With GFN1-xTB (tight binding), we obtain for NbMoS4 (P2/m, #10) (at 1 GPa) an atomic volume of 16 Å3/atom.
With DFT-PBEsol, we obtain for a sheet of WMoS4 a hole conductivity effective mass (directional harmonic mean) of 0.487 m₀.
With DFT (LDA), we obtain for Bi3SbS3Te3 (R3m) (+2% uniaxial strain along [1-100], other dimensions held) a ΔE vs. the undeformed cell of 3.243 meV per atom and a uniaxial stress σ (positive in tension) of 1.799 GPa.
With DFT (LDA), we obtain for NiGe (Pm-3m, #221) an atomic volume of 12 Å3/atom. In the lab, NiGe (Pnma) shows a volume of 13.40 Å³/atom (diffraction).
Calculations on Al3NPAs (P3m1) with DFT (LDA) yield an atomic volume of 17 Å3/atom.
Calculations on a 2D slab of GaTe (on the lattice of GaSe) with HSE06@PBE yield an E_vac − E_VBM of 4.8 eV.
Calculations on O3-LiCoO2 (+1.5% uniaxial strain along [0001]) with DFT-PBE yield an a of 2.842 Å, a c-axis lattice parameter of 14.22 Å, a mass density of 4.903 g cm⁻³, a mean nearest-neighbor separation of 1.981 Å, a d_min(Li–first shell) of 2.122 Å and a largest Li–ligand distance in the first coordination shell of 2.122 Å. In the lab, unstrained LiCoO2 (R-3m) shows a = 2.818, c = 14.066 Å (diffraction). In the lab, unstrained LiCoO2 (layered, R-3m) shows a density of 5.1 g/cm³ (theoretical density).
Calculations on Nb3Cr3Ga2 (Pmm2) with optB88-vdW yield a magnetic moment per atom of 0.0 μ_B/atom.
With DFT-PBEsol, we obtain for MoCrB4 (P6/mmm) (+2.25% uniaxial strain along [1-100]) a DOS near EF (about ±0.4 eV) of 0.482 states/eV per atom and a largest atomic spin magnetic moment of 1.740 Bohr magnetons.
With PET-MAD-S 1.6 (machine-learned potential), we obtain for K2RbSbCl6 (Fm-3m, #225) an E_form of -1.7 eV atom⁻¹.
Calculations on TiWN2 (P-6m2) with SevenNet-0 (machine-learned potential) yield an atomic volume of 10 Å3/atom.
Calculations on Ga2TeSe (P3m1, #156) (at 6 GPa) with PBE+D3(BJ) yield an atomic volume of 24 Å3/atom.
Calculations on Ba2AuGaCl8 (P4mm, #99) with DFT-PBE (remark: doubtful: it includes the strain energy of another functional's geometry) yield an E_form of -1.5 eV atom⁻¹.
Calculations on MnFe (Pm-3m, #221) with DFT-PBEsol yield a DOS near EF (about ±0.2 eV) of 1.073 states/eV per atom, an average vF of 3.189 10⁵ m/s, an electron spin polarization in an energy window around EF of 54.29 % and a largest atomic spin magnetic moment of 1.603 Bohr magnetons.
With rVV10, we obtain for GeBiSb3S7 (P3m1) an E_form of -0.4 eV atom⁻¹.
With DFT-PBE, we obtain for YLuO3 (R3c, #161) (+1.5% uniaxial strain along [11-20]) (remark: doubtful) a hole conductivity effective mass (directional harmonic mean) of 1.832 m₀.